{"compound": "Mo₄SSeTe₆", "space_group": "#6", "method": "DFT-LDA", "remark": "doubtful: it includes the strain energy of another functional's geometry", "formation energy per atom [eV atom⁻¹]": -0.43}
{"compound": "SnSiGe₂", "space_group": "#122", "method": "GGA-PBE", "lattice parameter a [Å]": 5.907, "unit cell dimension c [Å]": 11.72, "theoretical density [g/cm^3]": 4.745, "nearest-neighbor distance averaged over all atoms [Å]": 2.499, "shortest center-to-vertex distance in the Ge coordination polyhedron [Å]": 2.442, "longest Ge–neighbour distance in the first coordination sphere [Å]": 2.669}
{"compound": "TiNbO4", "space_group": "P-4m2", "method": "WC", "remark": "doubtful: it includes the strain energy of another functional's geometry", "formation energy per atom [eV atom⁻¹]": -2.74}
{"compound": "AgBiO₂", "space_group": "#12", "system": "+2.4% strain applied along the [001] axis", "method": "PET-OMat-S (machine-learned potential)", "volume [Å3/atom]": 19.2}
{"compound": "ZnSnN₂", "space_group": "#166", "system": "same cell size and shape as ZnGeN₂", "method": "GGA-PBE", "calculated direct band gap [eV]": 1.322}
{"compound": "ReWS₄", "space_group": "#6", "method": "DFT-LDA", "D(E) averaged from about 0.2 eV below to about 0.2 eV above E_F [states/eV per atom]": 0.447}
{"compound": "Ti₂GaAl", "space_group": "#123", "system": "+2.25% biaxial (001) strain at constant perpendicular cell length", "method": "r²SCAN", "D(E) averaged from about 0.2 eV below to about 0.2 eV above E_F [states/eV per atom]": 0.752, "energy relative to the unstrained structure [meV/atom]": 12.36, "average in-plane stress (tensile positive) [GPa]": 5.877}
{"compound": "SnGe", "space_group": "#119", "system": "+1% strain applied along the [110] axis", "method": "PET-MAD-S 1.6 (machine-learned potential)", "volume [Å3/atom]": 23.5}
{"compound": "SiGe", "space_group": "Pmma", "system": "-3% biaxial strain in the (010) plane", "method": "PET-OMAD-S (machine-learned potential)", "remark": "without LO-TO splitting", "highest phonon wavenumber at q = 0 (without LO–TO splitting) [cm⁻¹]": 510, "experiment": "Si0.5Ge0.5 (diamond-type random alloy, Fd-3m): highest zone-centre phonon 490 cm⁻¹ (film, 300 K, Raman scattering)"}
{"compound": "SnSi₃C₂Ge₂", "space_group": "#156", "method": "GFN1-xTB (tight binding)", "remark": "without LO-TO splitting", "highest phonon wavenumber at q = 0 (without LO–TO splitting) [cm⁻¹]": 731}
{"compound": "ZnP2O6", "space_group": "C2/c", "system": "+4.5% shear strain between [001] and [010]", "method": "SevenNet-0+D3(BJ) (machine-learned potential)", "energy relative to the unstrained structure [meV/atom]": 3.419, "shear component of the stress tensor [GPa]": 2.100}
{"compound": "HgSe", "space_group": "#154", "method": "GLLB-SC", "electron effective mass [m₀]": 0.60, "experiment": "HgSe (F-43m): electron mass 0.03 m_e (density-of-states)"}
{"compound": "ScAgBr₄", "space_group": "#10", "system": "-0.8% strain applied along the [001] axis", "method": "PBE+D3(BJ)", "longest Sc–neighbour distance in the first coordination sphere [Å]": 2.694, "mean transverse strain ε_trans [%]": 0.173}
{"compound": "Pd₂NiGe₂Si", "space_group": "#115", "method": "GGA-PBE", "D(E) averaged from about 0.2 eV below to about 0.2 eV above E_F [states/eV per atom]": 0.307}
{"compound": "CdO", "space_group": "F-43m", "system": "-2% biaxial strain in the (110) plane", "method": "DFT-LDA", "energy relative to the unstrained structure [meV/atom]": 3.828, "average in-plane stress (tensile positive) [GPa]": -1.850}
{"compound": "Al₂InGaO₆", "space_group": "#187", "system": "under an applied pressure of 6 GPa", "method": "HSE06@PBE", "calculated direct band gap [eV]": 3.892}